wurtzite-stannite Ag2HgSnSe4: theory against experiment

Density. Experiment gives 6.523 g/cm³ (orthorhombic, calculated from X-ray data). Calculations give 6.4 g/cm³ with r2SCAN+rVV10, 6.07 g/cm³ with DFT-PBE, 6.47 g/cm³ with DFT-PBEsol, 6.56 g/cm³ with HSE06+D3, 6.5 g/cm³ with HSEsol and 6.262 g/cm³ with DFT-r2SCAN.

Volume. Experiment gives 27.13 Å³/atom (diffraction). Calculations give 26.99 Å³/atom with SOGGA, 27.37 Å³/atom with DFT-PBEsol, 26.28 Å³/atom with PET-OMAD-S+D3(BJ) (machine-learned potential), 26.91 Å³/atom with HSE06+D3, 29.26 Å³/atom with MACE-MPA-0 (machine-learned potential), 29.22 Å³/atom with SevenNet-0 (machine-learned potential), 27.18 Å³/atom with HSEsol, 27.62 Å³/atom with r2SCAN+rVV10, 28.2 Å³/atom with DFT-r2SCAN and 29.11 Å³/atom with DFT-PBE.